{"compound": "hexagonal TiV2P2S", "space_group": "P6_3/mmc", "method": "r2SCAN", "heat of formation [eV per atom]": -1.11}
{"compound": "SrEuSe4", "space_group": "P4/nbm", "method": "r2SCAN", "magnetic moment per atom [μB/atom]": 1.17}
{"compound": "tetragonal In2ZrI6", "space_group": "P4/mnc", "method": "HSE06", "theoretical direct gap E_g^dir [eV]": 2.43}
{"compound": "monoclinic PdPS", "space_group": "C2/c", "method": "HSEsol", "theoretical E_gap [eV]": 2.02, "expt.": "PdPS (Pbcn): optical gap 1.38 eV (single crystal, 298 K, optical transmission)"}
{"compound": "tetragonal RbNaTe", "space_group": "P4/nmm", "method": "r2SCAN+rVV10", "heat of formation [eV per atom]": -1.21}
{"compound": "monoclinic LiMg2AgC6", "space_group": "Cm", "method": "HSE06", "theoretical direct gap E_g^dir [eV]": 3.71}
{"compound": "hexagonal YCo3Ni2", "space_group": "P6/mmm", "system": "double counting: fixed, kelvin: 600", "method": "PBEsol+DMFT at 600 K with a fixed double counting, paramagnetic", "theoretical paramagnetic-phase band gap from dynamical mean-field theory [eV]": 0.0, "m*/m_band (DMFT)": 2.1, "Sommerfeld coefficient γ per formula unit from DMFT [mJ/(mol K²)]": 77.9, "max. long-lived local moment m_z (DMFT, PM phase) [Bohr magnetons]": 0.7, "maximum root-mean-square z component of the instantaneous local moment in DMFT [Bohr magnetons]": 1.59}
{"compound": "monoclinic ordered Rb0.5Na0.5Cu3S2", "space_group": "Cm", "method": "r2SCAN", "theoretical E_gap [eV]": 0.51}
{"compound": "orthorhombic VO(OH)", "space_group": "Pmn2_1", "method": "HSE06", "theoretical E_gap [eV]": 1.85}
{"compound": "monoclinic LiCaC2N", "space_group": "C2/m", "method": "r2SCAN", "heat of formation [eV per atom]": -0.52}
{"compound": "monoclinic Bi2(PO4)Cl3", "space_group": "P2_1/m", "method": "r2SCAN+rVV10", "magnetic moment per atom [μB/atom]": 0.00}
{"compound": "orthorhombic FeCoPt2", "space_group": "Pmmn", "method": "r2SCAN+rVV10", "theoretical E_gap [eV]": 0.00}
{"compound": "Li2NiAlO4", "space_group": "Imma", "method": "r2SCAN", "max. atomic moment [Bohr magnetons]": 1.22, "μ_0M [T]": 0.25, "abs(P(E_F)) [%]": 1, "energy of the lowest non-ferromagnetic order relative to the ferromagnetic state [meV per magnetic atom]": 10.4}
{"compound": "monoclinic K6Ir2O7", "space_group": "C2/m", "method": "r2SCAN", "theoretical direct gap E_g^dir [eV]": 0.89}
{"compound": "orthorhombic Cs3Sn2Cl7", "space_group": "Fmm2", "method": "r2SCAN+rVV10", "heat of formation [eV per atom]": -1.80}
{"compound": "triclinic Li2CuMnBr6", "space_group": "P1", "method": "r2SCAN+U", "D_calc [g/cm^3]": 4.24}
{"compound": "tetragonal Ti5Sn2Si", "space_group": "I4/mcm", "method": "r2SCAN", "heat of formation [eV per atom]": -0.56}
{"compound": "tetragonal Sr3Cr2W2O12", "space_group": "P-4m2", "method": "r2SCAN", "magnetic moment per atom [μB/atom]": 0.00}
{"compound": "CsV(SO4)2", "space_group": "P-3", "method": "r2SCAN+U", "V/N [Å^3/atom]": 15.3}
{"compound": "orthorhombic Cu3PSe3S", "space_group": "Pmn2_1", "method": "HSE06", "theoretical E_gap [eV]": 1.42}
{"compound": "Sr2IrH5", "space_group": "I4mm", "method": "PBE", "magnetic moment per atom [μB/atom]": 0.00}
{"compound": "rhombohedral Mn2ScTaO6", "space_group": "R3", "method": "r2SCAN", "heat of formation [eV per atom]": -2.84}
{"compound": "cubic LaMo4P12", "space_group": "Im-3", "method": "PBE", "V/N [Å^3/atom]": 17.4}
{"compound": "rhombohedral Rb2CuInBr6", "space_group": "R3", "method": "HSEsol", "heat of formation [eV per atom]": -1.25}
{"compound": "tetragonal CsCaCl3", "space_group": "I4/mcm", "method": "r2SCAN0", "theoretical direct gap E_g^dir [eV]": 7.91, "D_calc [g/cm^3]": 2.93, "energy relative to competing phases [meV/atom]": -16, "expt.": "CsCaCl3 (Pm-3m): density 2.9 g/cm³"}
{"compound": "orthorhombic BaNiC2", "space_group": "Amm2", "method": "r2SCAN+rVV10", "heat of formation [eV per atom]": -0.12}
{"compound": "Ba3GeSi2O9", "space_group": "Amm2", "method": "r2SCAN", "magnetic moment per atom [μB/atom]": 0.00}
{"compound": "hexagonal K3NaOs2O9", "space_group": "P6_3/mmc", "method": "r2SCAN", "ΔE for O2 release [eV per molecule]": 2.87, "relative mass loss Δm/m_0 for the first O2 release step [%]": 3.2}
{"compound": "cubic perovskite BaRuO3", "space_group": "Pm-3m", "method": "r2SCAN+rVV10", "magnetic moment per atom [μB/atom]": 0.44, "expt.": "saturation moment per atom 0.16 μB (3C cubic perovskite)"}
{"compound": "orthorhombic ordered Cs0.75Li0.25Cl", "space_group": "Amm2", "method": "r2SCAN+rVV10", "magnetic moment per atom [μB/atom]": 0.00}
{"compound": "calcite CaCO3", "method": "HSE06", "heat of formation [eV per atom]": -2.35, "expt.": "formation enthalpy -1207 kJ/mol (marble (calcite), 298 K)"}
{"compound": "As2O3", "space_group": "P21212", "method": "r2SCAN+D4", "V/N [Å^3/atom]": 19.1, "expt.": "As2O3 (P21/c): volume 16.56 Å³/atom (diffraction)"}